First-principles data

We ran PBE on Cd2CuO3 (Immm) and found that its DOS near E<sub>F</sub> (about ±0.2 eV) is 0.146 states/eV per atom. When tetragonal Ca<sub>2</sub>FeO<sub>6</sub>V (#123) is calculated with PET-OMat-S (machine-learned potential), the polycrystalline shear modulus in the Voigt-Reuss-Hill approximation is 74.69 GPa, the modulus of elasticity (Hill average) is 190.4 GPa, the elastic stiffness coefficient c<sub>11</sub> is 260.5 GPa, the elastic stiffness coefficient c<sub>12</sub> is 79.42 GPa, the elastic stiffness coefficient c<sub>13</sub> is 88.83 GPa and the elastic stiffness coefficient c<sub>33</sub> is 232.5 GPa. When cubic O<sub>6</sub>Pb<sub>2</sub>SbTa (#225) is calculated with PBE, the formation enthalpy is -1.64 eV per atom. We ran PBEsol on L12 FePd<sub>3</sub> and found that its bulk modulus B is 199 GPa. In experiments on it, the bulk modulus is 188 GPa (atomically ordered cubic (Cu3Au type), single crystal, high-pressure single-crystal neutron diffraction).